When unstrained AgZn2GaSe4 (I-42m) is measured, a = 5.724, c = 11.337 Å (polycrystal, powder X-ray diffraction). AgZn2GaSe4 (I-42m) (-1.2% uniaxial strain along [110]) was studied in HSE06, where its lattice constant a equals 5.817 Å, its lattice constant c equals 11.35 Å, its density equals 5.400 g/cm³, its mean distance to the nearest neighbour equals 2.458 Å, its shortest distance from Zn to its first shell of neighbours equals 2.475 Å and its longest distance from Zn to its first shell of neighbours equals 2.482 Å.
Cu₂MgGeSe₄ (I4̄2m) (ε_[001] = +3%, uniaxial) was studied in r2SCAN, where its lattice constant a equals 5.658 Å, its lattice constant c equals 11.39 Å, its density equals 4.917 g/cm³, its mean distance to the nearest neighbour equals 2.435 Å, its shortest distance from Cu to its first shell of neighbours equals 2.416 Å and its longest distance from Cu to its first shell of neighbours equals 2.416 Å.